Simulation summary

## rhombohedral Cd2Mg3STe4 (space group R3m)
optPBE-vdW results
computed bandgap: 0.69 eV

## orthorhombic RbKLiTiOF5 (space group Imm2)
HSE06 results
computed bandgap: 6.13 eV

## TiPtGe (space group P-6m2)
HSE06 results
computed bandgap: 0.00 eV

## Zr2InAl (space group P4/mmm), +1% biaxial strain in the (100) plane, other dimensions held
HISS results
computed bandgap: 0.00 eV

## triclinic KSnS3 (space group P-1)
HSE06 results
computed bandgap: 2.48 eV

## ScAuC2 (space group Amm2), on the lattice of ScNiC2
HSE06 results
computed bandgap: 0.00 eV

## tetragonal Mg4RhNi (space group I422)
LDA results
computed bandgap: 0.00 eV

## Mg2PN3 (space group Cmc21), +2% biaxial strain in the (100) plane, other dimensions held
HSE06 results
computed bandgap: 4.75 eV
experimental value: unstrained Mg2PN3 (Cmc21): band gap 5.0 eV (powder, diffuse reflectance)

## 4H-tin(IV) sulfide, applied [1-100]–[11-20] shear of +0.75%
optB88-vdW results
computed bandgap: 0.79 eV
experimental value: unstrained SnS2 (4-layer polytype, P63mc): band gap 2.22 eV (optical absorption)

## hexagonal tantalum digermanide (space group P6_422), using the TaSi2 cell parameters
HSE06 results
computed bandgap: 0.00 eV
experimental value: unstrained TaGe2 (C40, P6222): band gap 0 eV (a metal, no gap)

## rhombohedral CdZn3O4 (space group R3m), (11-20) plane strained biaxially by -2.4%, remaining dimensions unchanged
HSE06 results
computed bandgap: 1.69 eV
experimental value: CdZn3O4 (alloy, P63mc): band gap 2.46 eV (film, near-band-edge luminescence)

## tetragonal CdZn4O5 (space group I-4m2)
mTASK results
computed bandgap: 1.51 eV

## cubic HfRuIrTl (space group F-43m)
HSE06 results
computed bandgap: 0.00 eV

## Ru2Cu (space group R32)
HSE06 results
computed bandgap: 0.00 eV

## cubic barium monoxide (space group F-43m)
evGW0@PBEsol results
computed bandgap: 3.67 eV
experimental value: BaO (phase not stated): band gap 3.8 eV (123 to 303 K)

## hexagonal YLiO2 (space group P6_3/mmc)
M08-SO results
computed bandgap: 6.95 eV